DFT (PBEsol) predicts that TaW6Mo (R-3m) (+2.25% shear strain between [0001] and [1-100]) has an electronic DOS in a window of about ±0.2 eV centered on the Fermi energy of 0.393 states/eV per atom, an E_strained − E_unstrained of 3.832 meV per atom and a shear stress of 3.459 GPa.
As measured, CoPt (P4/mmm) has an ordered moment of 1.7 μB (for Co, on a powder). DFT (PBEsol) predicts that L10 CoPt (spins alternating (100) planes) has an electronic DOS in a window of about ±0.4 eV centered on the Fermi energy of 1.596 states/eV per atom and a highest spin magnetic moment among all atomic sites of 1.785 μB.
Experimentally, ErAuSn (F-43m) has a volume of 24.02 Å³/atom (diffraction). CHGNet 0.3.0 (machine-learned potential) predicts that ErAuSn (F-43m) has an average volume per atom of 25.1 Å3/atom.
DFT (PBEsol) gives Re (P63/mmc) (+1% uniaxial strain along [0001]) an electronic DOS in a window of about ±0.2 eV centered on the Fermi energy of 0.691 states/eV per atom, a Fermi velocity averaged over the Fermi surface of 5.565 10⁵ m/s, an E_strained − E_unstrained of 2.605 meV per atom and a uniaxial stress (tension positive) of 5.923 GPa.